| Crystal | Space group | Case | Functional | Energy above the Pourbaix hull at pH = 8 and E = 1.23 V [eV atom⁻¹] | Dissolved plus gaseous atom fraction on an O- and H-free basis (pH = 8, E = 1.23 V) [%] | Volume of oxygen-bearing solid decomposition products relative to the original volume at 1.23 V and pH 8 |
|---|---|---|---|---|---|---|
| barium arsenate | R3̄m, #166 | pH: 8 | a Pourbaix diagram (r2SCAN, with tabulated energies of ions and oxides) | 0.08 | 100 | 0.0 |